Calculated properties

Formula; Symmetry; System; experiment; Functional; Volume [Å³ per atom]
chalcopyrite MgSiAs₂; I4̄2d; -; -; HSE06+D3; 22
MgSiN₂; R3̄m; -; -; r2SCAN meta-GGA; 8
Zr₂AsO₂; P3̄m1; -; -; r2SCAN meta-GGA; 15
Si₃₉C₄₁; Cm; -; -; HSE06 hybrid DFT; 10
Ti3Ga2B4; P-6m2; -; -; r2SCAN meta-GGA; 12
CrB₆O₁₂; R3̄; -; -; r2SCAN+rVV10; 11
wurtzite InN; P63mc; -; volume 15.39 Å³/atom (diffraction); HSE06 hybrid DFT; 15
Rb8Mo3O12(AsO4); P-1; -; -; r2SCAN meta-GGA; 20
anilite Cu₇S₄; -; -; volume 15.48 Å³/atom (diffraction); r2SCAN meta-GGA; 15
Hf2GeSi3; C2; -; -; r2SCAN meta-GGA; 16
NbGeAs; P4/nmm; -; -; r2SCAN+rVV10; 17
Mg₃Zn₁₂AlOF₃₁; P1; -; -; r2SCAN+rVV10; 11
CdIn₃GeN₅; P222₁; -; -; r2SCAN meta-GGA; 15
Ba₁₀CuB₅N₁₂; Imma; -; -; r2SCAN+rVV10; 20
Y₂V₂Si₃O₁₂; I4₁/acd; -; -; r2SCAN+U; 11
Ba₄Cu₃Si; Amm2; -; -; r2SCAN meta-GGA; 32
AgCr₂As₂S₄; R3̄m; -; -; r2SCAN meta-GGA; 20
Ca₂Hf₃Ge₄; Pnma; -; -; r2SCAN meta-GGA; 21
NaIrSi; P4/nmm; -; -; r2SCAN meta-GGA; 19
HgZn₃S₄; Pmn2₁; -; -; r2SCAN meta-GGA; 21
GaRh₃O₆; R3̄; -; -; r2SCAN meta-GGA; 10
CrCo₆Be₅; Cmmm; -; -; r2SCAN meta-GGA; 9
Hf₂In₂N; P3̄m1; -; -; r2SCAN meta-GGA; 19
Rb2LiCuMg2Te4; C222; -; -; r2SCAN+rVV10; 30
Sc₉Bi₅O₅; C2/m; -; -; r2SCAN+rVV10; 19
ZnTaAsO₆; P2/m; -; -; r2SCAN meta-GGA; 11
Sc2AuAl3; P4332; no spin; -; r2SCAN meta-GGA; 18
NbCo₆Sn₃; P6₃/m; -; -; r2SCAN meta-GGA; 16
Hg2CuTi-type Mn₂NiAl; -; -; -; r2SCAN meta-GGA; 13
CuCdGaS₃; Cm; -; -; r2SCAN meta-GGA; 21
Co₄B₆O₁₃; I4̄3m; -; volume 9.11 Å³/atom (diffraction); HSE06 hybrid DFT; 9
valentinite (Sb₂O₃); -; -; volume 16.56 Å³/atom (diffraction); r2SCAN+rVV10; 16